GLLB-SC gives CsRbV2N4 (space group F-43m) (+1% uniaxial strain along [110]) a calculated band-gap energy of 1.26 eV.
HSE06 gives rhombohedral Sn2CdPb2S5 (space group R-3m) (+1.5% (0001) biaxial strain) a calculated band-gap energy of 0.67 eV.
HSE06 gives cubic lead(II) chloride (PbCl2) (space group Fm-3m) a calculated band-gap energy of 4.36 eV. When PbCl2 (Pnma) is measured, the band gap is 4.86 eV (probably a direct gap, at an unstated temperature, from optical spectra, on microcrystals embedded in NaCl).
LC-ωPBE gives ZnCd3SSe2Te (space group Amm2) a calculated band-gap energy of 5.61 eV.
r²SCAN gives monoclinic ordered Sr0.75Ca0.25Ge (space group Cm) a calculated band-gap energy of 0.00 eV.
LDA gives tetragonal Ga3Co4Ge (space group P4/mmm) (+1% [110] uniaxial strain) a calculated band-gap energy of 0.00 eV.
DD-RSH-CAM predicts that rhombohedral CdBa2TeO6 (space group R-3) (+3.6% (0001) biaxial strain) has a calculated band-gap energy of 3.89 eV. Experiment gives unstrained CdBa2TeO6 (I4/m) a band gap of 3.3 eV (powder, diffuse reflectance).
DSH+SOC predicts that BeCdZn2Te4 (space group R3m) has a calculated band-gap energy of 2.09 eV.
GGA-PBEsol gives tetragonal NbBa2S2Se2 (space group I4/mmm) a calculated band-gap energy of 0.00 eV.
LDA gives trigonal Ga2In2Ca (space group P-3m1) a calculated band-gap energy of 0.00 eV.
HSE06 gives tetragonal titanium carbide (TiC) (space group I4/mmm) a calculated band-gap energy of 0.00 eV.
PBE0-1/3 predicts that trigonal ordered GaP0.75Sb0.25 (space group P3m1) has a calculated band-gap energy of 1.45 eV.